First-principles data

Compound	Space group	lab value	Method	Volume [Å³/atom]
MnS₂	Fd3̄m, #227	MnS2 (Pa-3): volume 18.76 Å³/atom (diffraction)	PBEsol	17.2